{"formula": "aluminum nitride (AlN)", "sg": "P6₃/mmc, No. 194", "case": "3 GPa", "lab value": "AlN (P63mc) at ambient pressure: volume 10.43 Å³/atom (diffraction)", "xc": "DFT (LDA)", "atomic volume [Å³/atom]": 14}
{"formula": "Cu₂ScAlO₄", "sg": "P3̄m1, No. 164", "xc": "RPBE", "atomic volume [Å³/atom]": 12}
{"formula": "VMoC", "sg": "I4̄m2, No. 119", "xc": "DFT-PBEsol", "atomic volume [Å³/atom]": 12}
{"formula": "Eu₂SrWO₆", "sg": "I4/m, No. 87", "xc": "PBE+U", "atomic volume [Å³/atom]": 15}